Q: What does DFT-PBE give for GeSe2 (germanium(IV) selenide) (#122) (ε_[001] = +4.5%, uniaxial)?
A: The lowest optical phonon at the zone centre (negative if imaginary) is 45.46 cm⁻¹.

Task: estimate the PBE+D4 result for CuBr-IV (P4/nmm) (+0.75% biaxial strain in the (001) plane) (remark: doubtful: the cell may not be fully relaxed).
Answer: mean electronic relative permittivity 5.487 and long-wavelength refractive index (mean over directions) 2.342
When unstrained CuBr (F-43m) is measured, the refractive index is 2.1 (at 632 nm). When unstrained CuBr (zincblende, F-43m) is measured, the electronic permittivity is 4.08.

Task: estimate the PET-OMat-S (machine-learned potential) result for Cr (chromium metal) (#217).
Answer: volume 11.8 Å³ per atom
As measured, Cr (Im-3m) has a volume of 11.99 Å³/atom (diffraction).

Task: estimate the DFT-PBE result for ordered Sc0.4In0.2Al0.4N (#12).
Answer: hole mass (harmonic mean over directions) 0.588 m_e

Task: estimate the rev-vdW-DF2 result for WMoSe2Te2 (P-6m2).
Answer: volume 22.9 Å³ per atom

Q: What does DFT-PBE give for Sc2InB3N6 (#38)?
A: The density of states within about 0.4 eV of the Fermi level is 0.179 states/eV per atom.

Task: estimate the DFT-PBEsol result for Na2MgZnAs2 (P-4m2).
Answer: formation energy -0.52 eV per atom

Task: estimate the PET-OMAD-S (machine-learned potential) result for LuSe (lutetium monoselenide) (#186).
Answer: volume 28.5 Å³ per atom
As measured, LuSe (Fm-3m) has a volume of 21.67 Å³/atom (diffraction).

Task: estimate the DFT (LDA) result for Ba2ZrSnO6 (#123) (+2.4% biaxial strain parallel to (110)).
Answer: calculated band gap 2.87 eV
When unstrained BaZr0.5Sn0.5O3 (alloy, Pm-3m) is measured, the band gap is 4.2 eV (UV-vis diffuse reflectance at room temperature).

Task: estimate the DFT (r2SCAN) result for WSnS4 (#74).
Answer: longest distance from Sn to its first shell of neighbours 2.638 Å

Q: What does rigid-ion Morse (force field) give for ordered Sn0.25Ge0.25Si0.5O2 (#44)?
A: The volume is 9.5 Å³ per atom.

Task: estimate the DFT-PBEsol result for Ca2RuO4 (dicalcium ruthenate) (#64) (-1% biaxial strain parallel to (001)) (remark: doubtful).
Answer: volume 12.1 Å³ per atom
When unstrained Ca2RuO4 (Pbca) is measured, the volume is 12.69 Å³/atom (diffraction).

Task: estimate the DFT (r2SCAN) result for WP (tungsten monophosphide) (#109).
Answer: density of states within about 0.2 eV of the Fermi level 0.495 states/eV per atom and mean Fermi velocity 5.042 10⁵ m/s

Task: estimate the MACE-MPA-0 (machine-learned potential) result for AlSc2N3 (#164).
Answer: elastic constant C44 133.9 GPa, Poisson's ratio (Hill average) 0.227, longitudinal speed of sound in a polycrystal 9.824 km/s, transverse speed of sound in a polycrystal 5.837 km/s and elastic Debye temperature 878.6 K

Q: What does DFT (r2SCAN) give for Na3SbSeS3 (#160) (-2.25% (0001) biaxial strain, out-of-plane dimension fixed)?
A: The mean electron effective mass is 0.86 electron masses.

Q: What does DFT (r2SCAN) give for Ni2AgGe (#225)?
A: The elastic constant C44 is 12.75 GPa, the Poisson's ratio (Hill average) is 0.472, the longitudinal speed of sound in a polycrystal is 4.347 km/s, the transverse speed of sound in a polycrystal is 1.004 km/s and the elastic Debye temperature is 145.6 K.

Task: estimate the r²SCAN+rVV10 result for SnCdO2 (#99) (pressurized to 6 GPa) (remark: doubtful: the gap is so narrow that the bands may be inverted).
Answer: mean electron effective mass 0.33 electron masses

Q: What does HSE06@PBE give for Ba3Ga3Si2NbO14 (#150)?
A: The calculated band gap is 5.55 eV.

Task: estimate the DFT-PBE result for CoNiRhAl (#119).
Answer: density of states within about 0.2 eV of the Fermi level 0.998 states/eV per atom, mean Fermi velocity 2.615 10⁵ m/s, spin polarisation near the Fermi level -46.65 % and largest spin moment on one atom 1.247 μB

Q: What does PET-OMat-S (machine-learned potential) give for ordered Hf0.25Zr0.75Se2 (#12) (ε_[100] = -1.2%, uniaxial)?
A: The volume is 26.2 Å³ per atom.

Task: estimate the DFT (LDA) result for BaAl2HfO6 (Imm2).
Answer: calculated band gap 3.73 eV

Task: estimate the DFT-PBEsol result for La2TiInO6 (#123).
Answer: volume 13.0 Å³ per atom

Task: estimate the PBE0@PBE result for ordered Mg0.25Zn0.75O (#6).
Answer: calculated smallest direct gap 3.868 eV
As measured, Mg0.25Zn0.75O (alloy, P63mc) has a band gap of 3.83 eV (film, optical absorption).

Q: What does GFN1-xTB (tight binding) give for ordered Al0.75Ga0.25P (#215) (ε_[001] = -1.5%, uniaxial)?
A: The volume is 21.5 Å³ per atom.

Task: estimate the DFT-PBEsol result for YSi2TaO8 (#119) ([001]–[110] shear strain: +1.5%).
Answer: static dielectric constant 12.6

Task: estimate the DFT (r2SCAN) result for a sheet of Hf3S5Se (isotropic in-plane strain of +1.5%).
Answer: lowest optical phonon at the zone centre (negative if imaginary) 55.29 cm⁻¹

Q: What does DFT-PBE give for ordered Hg0.25Zn0.75S0.875Se0.125 (#156) (+2% (11-20) biaxial strain, out-of-plane dimension fixed)?
A: The hole mass (harmonic mean over directions) is 0.452 m_e, the energy relative to the unstrained cell is 6.870 meV/atom and the mean in-plane stress, positive in tension is 2.709 GPa.

Q: What does DFT-PBE give for FeCoPtNi (#47) (+1% biaxial strain parallel to (001))?
A: The volume is 12.6 Å³ per atom.

Q: What does AM05 give for Mg3SeTe2 (#164)?
A: The lowest optical phonon at the zone centre (negative if imaginary) is 65.94 cm⁻¹.

Task: estimate the DFT-PBEsol result for PbHfO3 (P4mm) (remark: doubtful: it includes the strain energy of another functional's geometry).
Answer: formation energy -2.76 eV per atom

Q: What does HSE06@PBE give for Be3ZnO4 (#121)?
A: The calculated smallest direct gap is 6.166 eV.

Task: estimate the RPBE result for Hf2ZrO6 (#164).
Answer: calculated band gap 3.54 eV